Computed values

* AlN in Fm-3m: B1WC calculated max. energy gap near EF 6.003 eV, calculated energy separation between the highest filled and lowest empty states 6.003 eV; vs observed: AlN (P63mc): band gap = 6.28 eV
* Cd3ZnSe2Te2 in Pm: PBEsol calculated max. energy gap near EF 0.444 eV, calculated energy separation between the highest filled and lowest empty states 0.444 eV
* Ba2InSbSe5 in P21: rev-vdW-DF2 calculated max. energy gap near EF 0.761 eV, calculated energy separation between the highest filled and lowest empty states 0.761 eV; vs observed: Ba2InSbSe5 (Cmc21): band gap = 1.92 eV (powder)
* tetragonal ZrO2, Zn(Zr), 1 in 8: HSE06 calculated max. energy gap near EF 4.589 eV, calculated energy separation between the highest filled and lowest empty states 0.000 eV, M_tot per cell 2 μ_B, maximum local spin moment 0.288 μ_B; vs observed: undoped ZrO2 (tetragonal, P42/nmc): band gap = 5.8 eV
* K4AuCuAs2 in C2/m, Cs(K), 1 in 16: r2SCAN calculated max. energy gap near EF 1.285 eV, calculated energy separation between the highest filled and lowest empty states 1.285 eV
* In2Ga3Al2N7 in Cm: HSE06 calculated max. energy gap near EF 2.366 eV, calculated energy separation between the highest filled and lowest empty states 2.366 eV
* CaAl2O4 in P21/m, Pt(Al) (site 2 of 2), 6.25% Pt: CAM-B3LYP (remark: doubtful) calculated max. energy gap near EF 6.013 eV
* HP-Bi2O3 in P31c, Pd substituting for Bi (5-fold site), 12.5% Pd: DD-RSH-CAM calculated max. energy gap near EF 2.577 eV, calculated energy separation between the highest filled and lowest empty states 2.577 eV, M_tot per cell 1 μ_B, maximum local spin moment 0.603 μ_B; vs observed: undoped Bi2O3 (α): band gap = 2.85 eV (indirect)
* YHBrI, V(Br)[0] in a sheet, 36-atom cell: HSE06 calculated max. energy gap near EF 2.293 eV, calculated energy separation between the highest filled and lowest empty states 1.382 eV, M_tot per cell 1 μ_B
* chalcopyrite MgGeP2, Ta(Mg), 25% Ta: HSE06 calculated max. energy gap near EF 0.710 eV, calculated energy separation between the highest filled and lowest empty states 0.000 eV; vs observed: undoped MgGeP2 (sphalerite, F-43m): band gap = 2.0 eV
* RbK2Cu3As2 in R-3m, neutral K vacancy, 32-atom cell: HSE06 calculated max. energy gap near EF 1.602 eV, calculated energy separation between the highest filled and lowest empty states 0.000 eV
* NiSe2O5 in C2/c, Fe substituting for Ni, 1 in 4: optB88-vdW (remark: doubtful: the moment doesn't fit the electron count, so bands are partly filled on this k-mesh) calculated max. energy gap near EF 1.148 eV, calculated energy separation between the highest filled and lowest empty states 0.000 eV
* Li6NCl3 in P-3m1, V(Li)[0] (next to 3 Li and 3 N), 40-atom cell: HSE06 calculated max. energy gap near EF 2.802 eV, calculated energy separation between the highest filled and lowest empty states 0.000 eV, M_tot per cell 1 μ_B, maximum local spin moment 0.355 μ_B
* La2ScTaO7 in Imma: HSE06 calculated max. energy gap near EF 5.068 eV, calculated energy separation between the highest filled and lowest empty states 5.068 eV
* Li2PtH6 in Fm-3m, In(Pt), 1 in 8: r2SCAN calculated max. energy gap near EF 1.183 eV, calculated energy separation between the highest filled and lowest empty states 0.000 eV
* ScInGaN3 in Cc: vdW-DF3-opt1 calculated max. energy gap near EF 2.094 eV, calculated energy separation between the highest filled and lowest empty states 2.094 eV
* HfNAt, P(N) in a sheet, 1 in 8: HSE06 calculated max. energy gap near EF 1.743 eV, calculated energy separation between the highest filled and lowest empty states 1.743 eV
* MgCdZn4O6 in P3, V(Zn)[0] (site 2 of 2), 36-atom cell: HSE06 calculated max. energy gap near EF 1.746 eV, calculated energy separation between the highest filled and lowest empty states 0.114 eV, M_tot per cell 2 μ_B, maximum local spin moment 0.502 μ_B
* Rb2MnCl5Br in I4mm, V(Mn)[0], 36-atom cell: vdW-DF2 calculated max. energy gap near EF 0.485 eV, calculated energy separation between the highest filled and lowest empty states 0.485 eV
* Cs3Au2I in P4/mmm, Zn(Au), 25% Zn: AM05 (remark: doubtful) calculated max. energy gap near EF 1.211 eV
* CrGaB2O6 in R-3, Zn substituting for B, 1 in 8: DD-r²SCANH calculated max. energy gap near EF 4.145 eV, calculated energy separation between the highest filled and lowest empty states 0.000 eV, M_tot per cell 11 μ_B, maximum local spin moment 2.902 μ_B
* ZnV2O4 in R3m, v(O)[0] (site 4 of 4), 28-atom cell: HSE06 calculated max. energy gap near EF 1.947 eV, calculated energy separation between the highest filled and lowest empty states 1.947 eV, M_tot per cell 16 μ_B, maximum local spin moment 1.940 μ_B
* FrHO in Cmc21, O(i)[0], 36-atom cell: MS1 calculated max. energy gap near EF 1.906 eV, calculated energy separation between the highest filled and lowest empty states 1.186 eV
* In2BP3 in I-4m2, Fe(In), 1 in 10: PBEsol0 (remark: doubtful) calculated max. energy gap near EF 1.234 eV, calculated energy separation between the highest filled and lowest empty states 1.234 eV, M_tot per cell 1 μ_B
* K2ZrF6 in C2/c: HSE06 calculated max. energy gap near EF 8.079 eV, calculated energy separation between the highest filled and lowest empty states 8.079 eV
* Y2PbTe4 in P-1, neutral Te vacancy (5-fold site), 35-atom cell: HSE06 calculated max. energy gap near EF 0.736 eV, calculated energy separation between the highest filled and lowest empty states 0.496 eV
* Sc2GeSb2Te7 in P-3m1: r²SCAN0 calculated max. energy gap near EF 1.321 eV, calculated energy separation between the highest filled and lowest empty states 1.321 eV
* MgP2 in Cmce: r²SCAN+rVV10 calculated max. energy gap near EF 0.987 eV, calculated energy separation between the highest filled and lowest empty states 0.987 eV
* K5CoPoO2 in P4/mmm, Te(Po), 1 in 4: HSE06 calculated max. energy gap near EF 1.965 eV, calculated energy separation between the highest filled and lowest empty states 1.965 eV, M_tot per cell 8 μ_B, maximum local spin moment 1.919 μ_B
* demicheleite-(Cl) (BiSCl), V(Bi)[0], 24-atom cell: HSE06@PBE calculated max. energy gap near EF 1.115 eV, calculated energy separation between the highest filled and lowest empty states 0.636 eV, M_tot per cell 1 μ_B, maximum local spin moment 0.134 μ_B; vs observed: undoped BiSCl (Pnma): band gap = 1.89 eV (experimental value quoted from Springer Materials)
* zircon (ZrSiO4): HSE06 calculated max. energy gap near EF 6.514 eV, calculated energy separation between the highest filled and lowest empty states 6.514 eV; vs observed: band gap = 6.5 eV (body-centred tetragonal, approximate)
* Hg2Mo2O7 in P2/c: MGGAC calculated max. energy gap near EF 2.338 eV, calculated energy separation between the highest filled and lowest empty states 2.338 eV